OFR2 run on MnFe11Ir4 in #221, (001) in-plane biaxial strain of -1.6% finished: density of states within about 0.4 eV of the Fermi level = 0.841 states/eV per atom, spin polarisation near the Fermi level = 14.28 %, largest spin moment on one atom = 2.806 μB, energy relative to the unstrained cell = 6.471 meV/atom, mean in-plane stress, positive in tension = -4.772 GPa
MS1 run on orthorhombic MnCoSi, (001) plane strained biaxially by +3%, remaining dimensions unchanged finished: density of states within about 0.4 eV of the Fermi level = 0.359 states/eV per atom, spin polarisation near the Fermi level = -20.59 %, largest spin moment on one atom = 3.344 μB; vs lab value: unstrained MnCoSi (TiNiSi type, Pnma): ordered moment 2.6 μB (for Mn)
r2SCAN+rVV10 run on TiRu6Ge6 in #191 finished: density of states within about 0.4 eV of the Fermi level = 0.671 states/eV per atom, spin polarisation near the Fermi level = -21.20 %, largest spin moment on one atom = 0.716 μB
DFT (LDA) run on ordered NbSnS3.5Se0.5 in #156, under 1 GPa pressure finished: density of states within about 0.4 eV of the Fermi level = 0.359 states/eV per atom
hybrid DFT (HSE06) run on CrBiTe2 in R-3m, at 3 GPa finished: density of states within about 0.4 eV of the Fermi level = 0.232 states/eV per atom, largest spin moment on one atom = 3.123 μB
DFT (LDA) run on Co2Au10InSn3 in #8, treated as non-magnetic finished: density of states within about 0.4 eV of the Fermi level = 0.597 states/eV per atom
rMGGAC run on SiPd2 in #139 finished: density of states within about 0.4 eV of the Fermi level = 0.318 states/eV per atom
SOGGA run on Ta3V7FeAl in #156 finished: density of states within about 0.4 eV of the Fermi level = 0.989 states/eV per atom
r2SCAN+D3(BJ) run on HfSnTe4 in #164 finished: density of states within about 0.4 eV of the Fermi level = 0.271 states/eV per atom
DFT (LDA) run on HfZr2Ru4Ge4 in Immm finished: density of states within about 0.4 eV of the Fermi level = 0.681 states/eV per atom
rVV10 run on AlB2-type CrB2, under uniaxial strain of +0.5% in the [0001] direction finished: density of states within about 0.4 eV of the Fermi level = 0.710 states/eV per atom, largest spin moment on one atom = 1.373 μB, energy relative to the unstrained cell = 0.202 meV/atom, uniaxial stress, positive in tension = 1.601 GPa; vs lab value: unstrained CrB2 (hexagonal C32 (AlB2-type), P6/mmm): ordered moment 0.5 μB (single crystal, for Cr, neutron scattering)
hybrid DFT (HSE06) run on Ti8Co7Ir in #139, under 12 GPa pressure finished: density of states within about 0.4 eV of the Fermi level = 0.399 states/eV per atom, spin polarisation near the Fermi level = 60.54 %, largest spin moment on one atom = 1.705 μB
hybrid DFT (HSE06) run on PtGeNiSi3 in #6, cell parameters taken from PtPdNiSi3 finished: density of states within about 0.4 eV of the Fermi level = 0.245 states/eV per atom
HSE12s run on LiNi2 in #62, cell parameters taken from MgNi2 finished: density of states within about 0.4 eV of the Fermi level = 0.266 states/eV per atom, spin polarisation near the Fermi level = -9.13 %, largest spin moment on one atom = 1.045 μB
DFT (r2SCAN) run on PtAgF6 in #163 finished: density of states within about 0.4 eV of the Fermi level = 0.724 states/eV per atom, energy relative to the R-3 structure = 5.14 meV/atom
DFT (PBEsol) run on Ag2P2S7 in #12 finished: density of states within about 0.4 eV of the Fermi level = 0.508 states/eV per atom
MS2 run on FeZn6 in #225, ferromagnetic configuration finished: density of states within about 0.4 eV of the Fermi level = 0.303 states/eV per atom, largest spin moment on one atom = 1.725 μB
AM05+U run on LuPo in #166 finished: density of states within about 0.4 eV of the Fermi level = 0.603 states/eV per atom
HISS run on MgCoNi3O8 in #166, (11-20) in-plane biaxial strain of -3% (remark: doubtful: the cell isn't fully relaxed) finished: density of states within about 0.4 eV of the Fermi level = 0.386 states/eV per atom, energy relative to the unstrained cell = 14.65 meV/atom, mean in-plane stress, positive in tension = -8.070 GPa
TM run on ordered Sn3Te0.5Se0.5 in #25, (010) plane strained biaxially by +1.6%, remaining dimensions unchanged (remark: doubtful) finished: density of states within about 0.4 eV of the Fermi level = 0.401 states/eV per atom
DFT (LDA) run on ScAu4As2 in #136, cell parameters taken from ScCu4As2 finished: density of states within about 0.4 eV of the Fermi level = 0.290 states/eV per atom
SOGGA run on Co10NiPtAl4 in Imm2, -1.5% uniaxial strain along [100] finished: density of states within about 0.4 eV of the Fermi level = 1.197 states/eV per atom, spin polarisation near the Fermi level = -63.06 %, largest spin moment on one atom = 1.356 μB
DFT (LDA) run on Nb2ZrGeO8 in I-42m finished: density of states within about 0.4 eV of the Fermi level = 0.486 states/eV per atom
WC run on Sc7Ni2Te2 in #44 finished: density of states within about 0.4 eV of the Fermi level = 0.937 states/eV per atom